Computed values

In the lab, unstrained Cr3Si (Pm-3n) shows a volume of 11.81 Å³/atom (diffraction).
Q: What does r2SCAN give for A15 Cr3Si (ε_biax = -3.6% in the (001) plane)?
A: The cell volume per atom is 11 Å³/atom.

In experiments on unstrained CuLa2O4 (Cmce), the volume is 13.58 Å³/atom (diffraction).
Q: What does CHGNet 0.3.0 (machine-learned potential) give for T′-CuLa2O4 (ε_biax = -2.25% in the (100) plane)?
A: The cell volume per atom is 14 Å³/atom.

Q: What does r2SCAN give for MoTiSi4C6 (Pmm2)?
A: The cell volume per atom is 11 Å³/atom.

Task: estimate the r2SCAN result for NaZn2GaO4 (I-42m).
Answer: cell volume per atom 12 Å³/atom

Task: estimate the rev-vdW-DF2 result for HfZrS4 (C2/m) (-1.5% uniaxial strain along [010]).
Answer: cell volume per atom 23 Å³/atom

Q: What does r2SCAN give for Y3Sb2Se (P-3m1)?
A: The cell volume per atom is 28 Å³/atom.

Task: estimate the r2SCAN result for Ni4Cr (I4/m) (remark: doubtful: a missing or small moment may come from starting with too little spin, or none).
Answer: cell volume per atom 10 Å³/atom

Q: What does PBEsol give for Os2O5 (C2/m)?
A: The cell volume per atom is 13 Å³/atom.

Task: estimate the PET-MAD-S 1.6 (machine-learned potential) result for VAlCa2O6 (Fm-3m).
Answer: cell volume per atom 10 Å³/atom

Task: estimate the WC result for Al2PtNb (P4/mmm) (+0.75% strain applied along the [001] axis).
Answer: cell volume per atom 15 Å³/atom

Q: What does MACE-MPA-0+D3(BJ) (machine-learned potential) give for CdLiCsTe2 (I-4m2)?
A: The cell volume per atom is 33 Å³/atom.

Task: estimate the LDA result for Cu2GaAlS4 (I-42m).
Answer: cell volume per atom 18 Å³/atom

As measured, Sn2Ba (P-3m1) has a volume of 34.65 Å³/atom (293 K, diffraction).
Task: estimate the r2SCAN result for Sn2Ba (Imma).
Answer: cell volume per atom 34 Å³/atom

Q: What does r²SCAN+D4 give for SbAsN6 (R3) (+1.5% strain applied along the [11-20] axis)?
A: The cell volume per atom is 12 Å³/atom.

Q: What does optPBE-vdW give for Mo2STe3 (P-3m1)?
A: The cell volume per atom is 25 Å³/atom.

Q: What does LDA give for In2SnGeSe4 (P2/m)?
A: The cell volume per atom is 24 Å³/atom.

Task: estimate the HSE12 result for GaB2NAs2 (P3m1).
Answer: cell volume per atom 13 Å³/atom

Task: estimate the r²SCAN+SOC result for NbW (P42/mmc).
Answer: cell volume per atom 17 Å³/atom

Q: What does TM give for ZnCu2Sc (Fm-3m)?
A: The cell volume per atom is 14 Å³/atom.

Q: What does SevenNet-l3i5 (machine-learned potential) give for Hg3Zn2MgSe4Te2 (Cm)?
A: The cell volume per atom is 30 Å³/atom.

Task: estimate the PBEsol result for AlGaP2 (R3m).
Answer: cell volume per atom 20 Å³/atom

Task: estimate the PBEsol result for Ni4ScHfSi4 (Cmmm).
Answer: cell volume per atom 13 Å³/atom

Q: What does MACE-MPA-0+D3(BJ) (machine-learned potential) give for SnZnSc2O6 (R3)?
A: The cell volume per atom is 12 Å³/atom.

Experimentally, PbWO4 (I41/a) has a volume of 14.91 Å³/atom (diffraction).
Task: estimate the PET-MAD-S 1.6 (machine-learned potential) result for scheelite-type PbWO4 (I41/a) (started as I41/a).
Answer: cell volume per atom 15 Å³/atom

Task: estimate the HSE12 result for GaMo (Cmcm).
Answer: cell volume per atom 15 Å³/atom

Q: What does B1WC give for OsCsF6 (R-3m)?
A: The cell volume per atom is 19 Å³/atom.

Task: estimate the r2SCAN result for CuV3 (Cmmm) (at 10 gigapascals).
Answer: cell volume per atom 12 Å³/atom

Task: estimate the r²SCAN+rVV10 result for InCo (Pm-3m).
Answer: cell volume per atom 15 Å³/atom

Task: estimate the HSE06 result for AgCu2Ru (F-43m).
Answer: cell volume per atom 14 Å³/atom

Q: What does MS2 give for Co4Ag3Si4 (I-43m)?
A: The cell volume per atom is 14 Å³/atom.

Q: What does rVV10 give for Mo3TiSe2Te6 (P3m1) (+2% strain applied along the [1-100] axis)?
A: The cell volume per atom is 26 Å³/atom.

Task: estimate the r2SCAN result for Al2Na2S3Te (C2).
Answer: cell volume per atom 25 Å³/atom